Eu2RhH4 (space group I4/mmm, No. 139) by DFT (r2SCAN) → heat of formation -0.6 eV/atom
EuCrO2 (space group P4/mmm, No. 123) by hybrid DFT (HSE06) → heat of formation -2.4 eV/atom
LiGaAs2O7 (space group C2, No. 5) by DFT (r2SCAN) → heat of formation -1.7 eV/atom
Li3Gd2NiSn2 (space group Pn-3m, No. 224) by DFT (r2SCAN) → heat of formation -0.5 eV/atom
Cs2Li3InS4 (space group I-42d, No. 122) by DFT (r2SCAN) → heat of formation -1.4 eV/atom
UPd2Si2 (space group I4/mmm, No. 139) by DFT-PBE → heat of formation -0.6 eV/atom
Cr6Re5C7 (space group P-6m2, No. 187) by DFT (r2SCAN) → heat of formation 0.1 eV/atom
SrPt3Al2 (space group P6/mmm) by DFT-PBE → heat of formation -1.0 eV/atom
YMoBO6 (space group P21) by r2SCAN+rVV10 → heat of formation -2.8 eV/atom
MgIrPtGa (space group F-43m, No. 216) by DFT-PBE → heat of formation -0.6 eV/atom
NiMn2O4 (space group Imma, No. 74) by DFT-PBE → heat of formation -1.4 eV/atom
RbDySe4 (space group P4/nbm, No. 125) by DFT (r2SCAN) → heat of formation -1.4 eV/atom
omeiite (OsAs2) (space group Pnnm, No. 58) by DFT-PBE → heat of formation -0.2 eV/atom
TaV4SnC3 (space group Pmn21) by DFT-PBE → heat of formation -0.4 eV/atom
CsNa2MnS4 (space group I-42m, No. 121) by DFT-PBE → heat of formation -0.9 eV/atom
Ge4SbTe5 (space group I4/m, No. 87) by r2SCAN+D4 → heat of formation 0.0 eV/atom
Cu2MnF6 (space group P21/c, No. 14) by r2SCAN+U → heat of formation -2.2 eV/atom
MnFeRh2Te2 (space group P-4m2, No. 115) by DFT (r2SCAN) → heat of formation -0.3 eV/atom
NaIrTe2 (space group R-3m, No. 166) by DFT (r2SCAN) → heat of formation -0.6 eV/atom
NaCuTiF7 (space group Imma, No. 74) by DFT (r2SCAN) → heat of formation -3.0 eV/atom
Tl2CrTiCl6 (space group C2) by DFT (r2SCAN) → heat of formation -1.5 eV/atom
BaLuCuTe3 (space group Cmcm, No. 63) by r2SCAN+rVV10 → heat of formation -1.4 eV/atom
Ba3Ge15Si8 (space group Pm-3n, No. 223) by DFT (r2SCAN) → heat of formation -0.1 eV/atom
MnOCl (space group P21/m) by r2SCAN+U → heat of formation -1.7 eV/atom
V2O4F (space group Pmmn) by DFT (r2SCAN) → heat of formation -2.6 eV/atom
BaTe2O6 (space group Cmcm, No. 63) by DFT-PBE → heat of formation -1.4 eV/atom
Ba(OH)2·H2O (space group Pm, No. 6) by r2SCAN+rVV10 → heat of formation -1.6 eV/atom; vs experiment: Ba(OH)2(H2O) (phase not stated): formation enthalpy -298.4 kcal/mol (298 K)
Li2Pd3O7 (space group P-1, No. 2) by DFT (r2SCAN) → heat of formation -0.9 eV/atom
Hf2Ir6B7 (space group P-3, No. 147) by DFT-PBE → heat of formation -0.5 eV/atom
Ba3BeS4 (space group I-43m, No. 217) by DFT-PBE → heat of formation -1.6 eV/atom
LiNiO2 (space group I41/amd, No. 141) by r2SCAN+U → heat of formation -1.5 eV/atom; vs experiment: LiNiO2 (R-3m): formation enthalpy -593.2 kJ/mol (powder, 298 K, high-temperature oxide melt drop solution calorimetry)
HoScO2Cl2 (space group P21/m) by r2SCAN+rVV10 → heat of formation -3.4 eV/atom